FeIrMn2 [Fm-3m], under uniaxial strain of +1% in the [001] direction, other dimensions fixed | DFT-PBEsol | density of states within about 0.2 eV of the Fermi level: 0.964 states/eV per atom | mean Fermi velocity: 2.921 10⁵ m/s | spin polarisation near the Fermi level: 80.83 % | largest spin moment on one atom: 2.721 μB
La4MnO7 [P63mc] | PBE+U | magnetic moment: 0.00 μB per atom
HfPtS4 [P2/m] | PBE+D3(BJ) | mean distance from the Hf site to its 6 nearest neighbours: 2.537 Å
ordered Zn0.5Cd0.5O [P4/mmm], +2.4% (100) biaxial strain | MACE-MPA-0 (machine-learned potential) | volume: 12.4 Å³ per atom
NbMoSe3Te, 2D form | DFT (r2SCAN) | mean distance to the nearest neighbour: 2.583 Å | height between the outermost atoms: 3.523 Å | lattice constant a: 3.472 Å | lattice constant b: 6.002 Å | mean distance from the Nb site to its 6 nearest neighbours: 2.625 Å
TiSTe [P-6m2] | DFT (LDA) | magnetic moment: 0.00 μB per atom
TiCoCu2 [Pmmm], uniaxially strained by -0.75% along [100] | DFT-PBE | calculated band gap: 0.00 eV
wurtzite AlN [P63mc] | GW (G₀W₀@PBE) | calculated smallest direct gap: 5.499 eV; vs experiment: band gap 6.2 eV (wurtzite, 300 K, direct)
MnLa2Se2Te2, 2D form | hybrid DFT (HSE06) | calculated band gap: 2.23 eV
Ti2NbN3 [C2/m], -2% (001) biaxial strain | MACE-MPA-0 (machine-learned potential) | energy relative to the unstrained cell: 9.660 meV/atom | mean in-plane stress, positive in tension: -7.935 GPa
CoNiO2 [R-3m] | DFT-PBE | density of states within about 0.2 eV of the Fermi level: 0.684 states/eV per atom | mean Fermi velocity: 1.227 10⁵ m/s | spin polarisation near the Fermi level: -99.94 % | largest spin moment on one atom: 2.378 μB
TiSi2O6 [C2], +2% (100) biaxial strain | DFT (r2SCAN) | lowest optical phonon at the zone centre (negative if imaginary): 85.86 cm⁻¹ | mean electronic relative permittivity: 2.719 | long-wavelength refractive index (mean over directions): 1.649
TiVO4 [P2_1/c], under uniaxial strain of -2.4% in the [100] direction, other dimensions fixed | DFT-PBE | magnetic moment: 0.17 μB per atom
Cs6OCl4 [R-3c], ε_biax = +2% in the (0001) plane, all other strains zero | DFT-PBE | mean distance to the nearest neighbour: 3.143 Å | shortest distance from Cs to its first shell of neighbours: 2.886 Å | longest distance from Cs to its first shell of neighbours: 2.886 Å
Sn [Pm-3m] | PET-OMAD-S (machine-learned potential) | volume: 27.8 Å³ per atom; vs experiment: Sn (I41/amd): volume 27.05 Å³/atom (diffraction)
Sr2BiAsO6 [I4/m], ε_biax = -4.5% in the (001) plane, all other strains zero | PET-OMat-S+D3(BJ) (machine-learned potential) | energy relative to the unstrained cell: 58.64 meV/atom | mean in-plane stress, positive in tension: -16.98 GPa
YIn2AlN4 [I4/mmm] | hybrid DFT (HSE06) | calculated band gap: 1.03 eV
antifluorite Li2Te | HSE06@PBE | calculated smallest direct gap: 3.897 eV
NaGe2N3 [Cmc2_1] | DFT-PBE | static dielectric constant: 10.0
HAlO2 [Pa-3] | DFT (r2SCAN) | calculated band gap: 6.45 eV
AlB2N3 [Cmc21], at 12 GPa | GLLB-SC | calculated smallest direct gap: 7.185 eV
21R-SiC [R3m] | DFT-PBE | volume: 10.5 Å³ per atom; vs experiment: SiC (P3m1): volume 10.35 Å³/atom (diffraction)
Sr2BiTaO6 [R-3], +3% (0001) biaxial strain | DFT-PBEsol (remark: without LO-TO splitting) | highest zone-center phonon: 719 cm⁻¹
PbSiO3 [Pm-3m] | MACE-MPA-0 (machine-learned potential) | bulk modulus: 148 GPa; vs experiment: PbSiO3 (P2/c): bulk modulus 52 GPa (synchrotron X-ray diffraction in a diamond anvil cell with helium)
ordered Ge0.1Si0.9 [Imm2] | PET-OMAD-S (machine-learned potential) | formation energy: 0.00 eV per atom
Y2AsPO8 [I-42d] | PBEsol+U | calculated smallest direct gap: 4.440 eV
Mo2SSe3 [P3m1], +3% shear strain between [1-100] and [11-20] | revPBE | calculated band gap: 0.68 eV
ordered Ge0.75Si0.25O2 [Cmmm], +1% (001) biaxial strain | DFT (LDA) | calculated smallest direct gap: 2.085 eV
ordered Ta0.5Nb0.5Ru [I4/mmm], at p = 2.5 GPa | DFT-PBE | volume: 15.8 Å³ per atom
Ga6PAs2Sb3 [Pm], uniaxially strained by +0.75% along [001] | PET-MAD-S 1.6 (machine-learned potential) | energy relative to the unstrained cell: 0.437 meV/atom | uniaxial stress, positive in tension: 0.732 GPa
PtInSn [F-43m], under uniaxial strain of +3.6% in the [001] direction, other dimensions fixed | DFT-PBEsol | mean distance to the nearest neighbour: 2.807 Å | shortest distance from In to its first shell of neighbours: 2.807 Å | longest distance from In to its first shell of neighbours: 2.807 Å
ScB2P3 [Cmcm] | rev-vdW-DF2 | density: 3.131 g/cm³ | mean distance to the nearest neighbour: 1.963 Å | lattice constant a: 3.314 Å | lattice constant b: 20.81 Å | lattice constant c: 4.906 Å | mean distance from the Sc site to its 3 nearest neighbours: 2.503 Å